Computed values

formula & symmetry & system & functional & remark & result & expt. \\
\hline
MgTi3C & Pm-3m & - & PBEsol & without LO-TO splitting & highest phonon wavenumber at q = 0 (without LO–TO splitting) 653 cm⁻¹ & - \\
tetragonal LiPtTi$_4$ & P4/mmm & - & PET-OMat-S (machine-learned potential) & - & mean atomic volume 17 Å^3/atom & - \\
cubic Rb$_2$SCl$_6$ & Fm$\bar{3}$m & - & PET-MAD-S 1.6 (machine-learned potential) & - & lowest Γ-point phonon frequency excluding acoustic modes (imaginary reported as negative) 57.87 cm⁻¹ & - \\
WS & P-6m2 & - & LDA & - & E$_f$ -0.1 eV atom⁻¹ & - \\
tetragonal TiCu$_2$Ag$_2$Te$_4$ & I$\bar{4}$2m & +1.5% (001) biaxial strain & r²SCAN & - & energy relative to the unstrained structure 2.220 meV/atom; mean in-plane stress σ$_∥$ (positive = tensile) 0.877 GPa & - \\
tetragonal Ga$_2$AgLiS$_4$ & I$\bar{4}$ & using the LiAgGa$_2$Se$_4$ cell parameters & r²SCAN & - & lowest Γ-point phonon frequency excluding acoustic modes (imaginary reported as negative) 49.81 cm⁻¹; mean electronic dielectric constant ε$_∞$ 5.242; isotropically averaged refractive index n(λ → ∞) 2.290 & - \\
monoclinic B$_{2}$BaMgO$_{5}$ & C2 & -1% (100) biaxial strain & HSE06 & - & lowest Γ-point phonon frequency excluding acoustic modes (imaginary reported as negative) 108.9 cm⁻¹ & - \\
tetragonal ZnIr$_2$Zr & P4/mmm & +1.5% (110) biaxial strain & LDA & - & mean atomic volume 15 Å^3/atom & - \\
monoclinic SrBa$_3$AsSbBr$_2$ & Pm & - & r²SCAN & - & avg. distance from Sr to its 6 NNs 3.363 Å; avg. distance from Ba to its 6 NNs 3.431 Å & - \\
AgAl5 & P-62m & - & PBEsol+D3(BJ) & - & density of states within about 0.2 eV of the Fermi energy 0.394 states/eV per atom & - \\
cubic ordered Cs$_{0.5}$Na$_{0.5}$TaO$_3$ & Fm$\bar{3}$m & - & PBEsol & - & effective mass of electrons 0.39 m_e & - \\
triclinic KHTe & P1 & - & HSE06 & - & calculated electronic band gap 0.9 eV & - \\
InGa4As2Sb3 & Imm2 & +1% biaxial strain in the (001) plane & PBEsol & without LO-TO splitting & highest phonon wavenumber at q = 0 (without LO–TO splitting) 243 cm⁻¹ & - \\
rhombohedral ordered Sn$_{0.4}$Ge$_{0.2}$Si$_{0.4}$ & R$\bar{3}$m & - & r²SCAN+SOC & - & mean atomic volume 26 Å^3/atom & - \\
hexagonal Ta$_2$Mg$_4$O$_9$ & P6$_3$/m & - & HSE06 & - & calculated min. direct gap 5.996 eV & - \\
trigonal W$_3$TaCN$_3$ & P3m1 & - & PBEsol & - & E$_f$ -0.2 eV atom⁻¹ & - \\
tetragonal LiAuCaGe$_2$ & I$\bar{4}$m2 & - & PET-OMat-S (machine-learned potential) & - & E$_f$ -0.5 eV atom⁻¹ & - \\
orthorhombic ordered MgNi$_2$As$_{1.5}$P$_{0.5}$ & Amm2 & - & r²SCAN & - & mean atomic volume 15 Å^3/atom & - \\
monoclinic SnBaS$_2$ & P2$_1$/m & - & PET-OMAD-S (machine-learned potential) & - & polycrystalline shear modulus in the Voigt-Reuss-Hill approximation 16.74 GPa; E$_{VRH}$ 43.30 GPa; Poisson's ratio from the Hill-averaged bulk and shear moduli 0.293; aggregate compressional wave velocity V$_P$ 3.499 km/s; shear sound speed (polycrystalline) 1.892 km/s; Debye temperature (elastic) 206.0 K & SnBaS2 (monoclinic, P21/c): Debye temperature = 198 K (powder, calorimetric, heat capacity) \\
tetragonal AlN & P4$_2$/mnm & -1.5% uniaxial strain parallel to [110] & r²SCAN & - & energy relative to the unstrained structure 2.524 meV/atom; σ (uniaxial, tension positive) -4.743 GPa & - \\
TiIrCu & Cmcm & at 7.5 GPa & HSEsol & - & mean atomic volume 13 Å^3/atom & - \\
tetragonal NbTi$_2$B$_2$ & P4/mbm & using the Ti$_2$VB$_2$ cell parameters & r²SCAN+SOC & - & density of states within about 0.2 eV of the Fermi energy 0.778 states/eV per atom & - \\
tetragonal GaBN$_2$ & P$\bar{4}$m2 & - & HSE06 & - & highest Γ-point phonon frequency of the simulation cell 966.1 cm⁻¹ & - \\
tetragonal GaZn$_2$V & P4/mmm & - & LDA & - & density of states within about 0.2 eV of the Fermi energy 0.314 states/eV per atom; ⟨v$_F$⟩ 4.616 10⁵ m/s & - \\